Computed values

| formula | symmetry | case | functional | calculated energy gap [eV] | observed |
|---|---|---|---|---|---|
| tin telluride (Sn3Te) | I-4, No. 82 | - | OFR2 | 0.00 | - |
| zinc tin phosphide (ZnSnP14) | Pnma, No. 62 | -3% uniaxial strain along [010] | DFT-HSE06 | 1.75 | unstrained ZnSnP14 (Pnma): band gap = 1.6 eV |
| strontium calcium nickel fluoride (SrCaNi4F12) | C2/m, No. 12 | +2% biaxial strain in the (001) plane | PBEsol+DMFT | 7.91 | - |
| CoMn | P3m1 | - | DFT-r2SCAN | 0.00 | - |
| VTaCTe2 | P3m1 | - | HSE06+D3(BJ) | 0.00 | - |
| cubic Hf3N4 | I-43d, No. 220 | -3% biaxial strain in the (110) plane | DD-r2SCANH+SOC | 1.82 | unstrained Hf3N4 (I-43d): band gap = 1.8 eV (at an unstated temperature, by x-ray absorption and emission) |
| iron cobalt nickel boride (FeCoNi2B4) | Pm, No. 6 | +3% uniaxial strain along [100], other dimensions held | DFT-r2SCAN | 0.00 | - |
| scheelite-type MoCaO4 | I41/a, No. 88 | +0.8% biaxial strain in the (100) plane | DFT-HSE06 | 5.04 | unstrained MoCaO4 (tetragonal scheelite, I41/a): band gap = 4.5 eV (single crystal, optical absorption) |
| PtSCl2 | P-1, No. 2 | +1.2% biaxial strain in the (100) plane | DD-RSH-CAM | 3.51 | - |
| Sc4CP2 | I4/mmm, No. 139 | - | HSEsol | 0.00 | - |
| WPBi | I4/mmm, No. 139 | - | DFT-r2SCAN | 0.00 | - |
| intermetallic W2CoRh | P1, No. 1 | P1 order with 67% unlike pairs | DFT-HSE06 | 0.00 | - |
| C10H2F4O2S | P-1, No. 2 | at 4 GPa | HSE06+D3(BJ) | 4.19 | - |
| ordered Hf0.25Zr0.75O2 | P1, No. 1 | - | HSE06@PBE | 5.88 | - |
| sodium molybdenum indium fluoride (NaMoIn2F6) | I4/mmm, No. 139 | - | DFT (LDA) | 0.46 | - |
| VNbS2Se2 | P-3m1, No. 164 | spins ferromagnetic | LDA (VWN) | 0.00 | - |
| Fe5Si | P-3m1 | +1% biaxial strain in the (0001) plane | PBEsol+DMFT | 0.00 | - |
| neptunium arsenide (NpAs2) | P4/nmm, No. 129 | - | DFT-PBEsol | 0.00 | - |
| NiOBr | Pmmn, No. 59 | - | DFT-r2SCAN | 0.00 | - |
| manganese boride (Mn2B) | I4/mcm, No. 140 | at 4 GPa | TASK | 0.00 | Mn2B (phase not stated) at ambient pressure: band gap = 0 eV (a metal, no gap) |
| K2Al3 | I4/mmm | - | evGW0@r2SCAN | 0.70 | - |
| manganese silicide (Mn3Si) | Pm-3n, No. 223 | at 8 GPa | HISS | 0.00 | Mn3Si (Fm-3m) at ambient pressure: band gap = 0 eV (metallic, no gap) |
| CdLaPSe | R-3m, No. 166 | - | DFT-HSE06 | 1.46 | - |
| nickel aluminum boride (NiAl2B2) | P4/mbm, No. 127 | - | PBEsol+SOC | 0.00 | - |
| Na4Si3Ge | Pmm2 | -0.5% biaxial strain in the (010) plane | DFT (LDA) | 0.00 | - |
| Ag2MgGeSe4 | I-42m, No. 121 | - | DFT-HSE06 | 1.18 | - |
| In5NAs3Sb | R3m, No. 160 | - | DFT-r2SCAN | 0.00 | - |
| Cd4SSeTe2 | I-42m, No. 121 | - | PBE0 | 2.03 | - |
| Hg4SiGe3 | Pmm2 | - | DFT-r2SCAN | 0.00 | - |
| BeNa2GeO4 | I-4 | on the lattice of BeAg2GeO4 | DFT-HSE06 | 5.51 | - |
| C8H6S2 | P21/c, No. 14 | - | DFT-PBEsol | 2.54 | - |
| BiSc8SbTe6 | Fmm2, No. 42 | +1% uniaxial strain along [010] | DFT-HSE06 | 0.00 | - |